Simulation summary

Formula, Symmetry, System, Method, Remark, Result, expt.
akimotoite (magnesium metasilicate), -, -, AM05, -, shear modulus (isotropic average) 124 GPa; polycrystalline Young's modulus E 306 GPa; polycrystalline Poisson's ratio ν 0.240; elastic modulus C11 433 GPa; elastic modulus C12 144 GPa; elastic modulus C13 73.7 GPa, "shear modulus = 132 GPa (single crystal, Brillouin spectroscopy at room conditions), Poisson's ratio = 0.24 (akimotoite), C11 = 472 GPa (ilmenite, single crystal), C12 = 168 GPa (ilmenite structure, 298 K), C13 = 70 GPa (ilmenite, single crystal); MgSiO3 (phase not stated): Young's modulus = 90 GPa (ceramic)"
K2Mn(SO4)2·2H2O, P-1, -, r²SCAN+D3, D3 may have made this false, enthalpy of formation -1.68 eV/atom, K2Mn(SO4)2(H2O)2 (phase not stated): formation enthalpy = -743.7 kcal/mol (298 K)
HoRh2, Fd-3m, -, "MACE-MPA-0 (a learned potential that was trained on PBE), at its own relaxed structure and not DFT's", -, mean atomic volume 18.1 Å³/atom, volume = 17.06 Å³/atom (diffraction)
dinickel boride (Ni2B), I4/mcm, -, revTPSS, -, mean atomic volume 8.5 Å³/atom, volume = 8.82 Å³/atom (diffraction)
L12 NbRh3, -, -, "PET-MAD (a learned potential that was trained on r²SCAN), at its own relaxed structure and not DFT's", -, enthalpy of formation -0.58 eV/atom, -
sodium beta-alumina (NaAl11O17), P6_3/mmc, -, B3LYP, -, theoretical direct band gap 6.75 eV, band gap = 6.0 eV (β-alumina)
KEuGeS4, P2_1, -, r²SCAN+D3, "the same as without the splitting, since it is a metal in r²SCAN+D3", ω_max(Γ) with LO-TO splitting 409 cm⁻¹, -
wurtzite copper hydride, -, -, BLYP, -, mean atomic volume 8.6 Å³/atom, volume = 8.36 Å³/atom (diffraction)
triclinic copper tungstate, P-1, r²SCAN-relaxed geometry, G0W0@HSE06, -, theoretical direct band gap 4.27 eV, -
Cs2In2(Te4O10)(TeO3)2, P-1, r²SCAN-relaxed geometry, QSGW, -, theoretical direct band gap 6.39 eV, -
YAu2, I4/mmm, -, BLYP, -, mean atomic volume 22.7 Å³/atom, -
α-boron suboxide, -, -, r²SCAN+D3, -, enthalpy of formation -0.76 eV/atom, -
cubic boron phosphide, -, r²SCAN-relaxed geometry, "G0W0 and the Wannier-Mott model, for the lowest exciton, which may be dark or indirect", "estimated for the indirect exciton, with the direct one at 4.49 eV, and with the binding by the Wannier–Mott model", theoretical optical bandgap (Eg^opt) 2.12 eV, band gap = 2.0 eV (zinc blende)
scheelite-type europium(II) tungstate, -, -, B3LYP, -, theoretical direct band gap 2.26 eV, -
Tl2Te, C2/c, -, optB88-vdW, -, mean atomic volume 34.7 Å³/atom, "volume = 32.68 Å³/atom (293 K, diffraction)"
chalcopyrite ZnSnAs2, I-42d, on the r2SCAN+rVV10 structure, hybrid DFT (HSE06), -, theoretical band-gap energy 0.76 eV, "band gap = 0.73 eV (chalcopyrite, at Γ)"
rock-salt lead telluride, Fm-3m, -, B3LYP, -, θ_Debye 175 K, "Debye temperature = 125 K (cubic, single crystal)"
Rb3Ti3O(PO4)3(P2O7), Pca2_1, -, hybrid DFT (HSE06), -, lattice parameter a 18.425 Å; b-axis lattice constant 6.308 Å; c 14.868 Å, "a = 18.297, b = 6.304, c = 14.794 Å (orthorhombic, single crystal, 296.15 K, single-crystal XRD, on the paper's own axes)"
BaCuB2O5, C2, -, PBE+D3, -, static dielectric constant κ 9.1, "static permittivity = 7.3 (ceramic, microwave frequency)"
AlB2-type lutetium diboride, -, -, hybrid DFT (HSE06), -, mean atomic volume 11.2 Å³/atom, volume = 11.26 Å³/atom (diffraction)
GdRh2, Fd-3m, -, BLYP, -, spin moment of gadolinium 6.96 μ_B, -
lithium iodide (LiI), Fm-3m, -, r²SCANh, "of the electrons alone, at long wavelengths", index of refraction 1.93; birefringence 0.000, "refractive index = 1.96 (298 K, Eu-activated)"
B20 chromium monosilicide, -, -, hybrid DFT (HSE06), -, mean atomic volume 12.7 Å³/atom, volume = 12.33 Å³/atom (diffraction)
FeB-type YNi, -, -, revTPSS, -, enthalpy of formation -0.35 eV/atom, -
olivine-type Mg2GeSe4, -, -, HSE06+D3, -, theoretical direct band gap 2.53 eV, "band gap = 2.02 eV (orthorhombic, single crystal)"
cobalt(II) fluoride (CoF2), P4_2/mnm, -, DFT-PBE, -, lattice parameter a 4.736 Å; c 3.213 Å, "a = 4.695, c = 3.18 Å (diffraction)"
MnPd, Pm-3m, -, DFT (LDA), -, spin moment of manganese 3.39 μ_B, "MnPd (P4/mmm): ordered moment = 4.4 μB (for Mn, neutron diffraction)"
gamma-Ni31Si12, -, -, LAK, -, enthalpy of formation -0.35 eV/atom, "formation enthalpy = -1850 kJ/mol, or -0.4459 eV/atom"
CsGdCdSe3, Cmcm, -, DFT (LDA), in its own antiferromagnetic order, magnetic moment per atom 0.00 Bohr magnetons per atom, -
CsCl-type ZrRu, -, -, r²SCAN+D4, -, lattice parameter a 3.254 Å, a = 3.253 Å (diffraction)
beta-cadmium tellurite, Pnma, -, vdW-DF3-opt2, -, mean atomic volume 14.9 Å³/atom, "volume = 14.95 Å³/atom (293 K, diffraction)"
B2 NiGa, Pm-3m, -, PBE0, -, mean atomic volume 12.0 Å³/atom, volume = 12.02 Å³/atom (diffraction)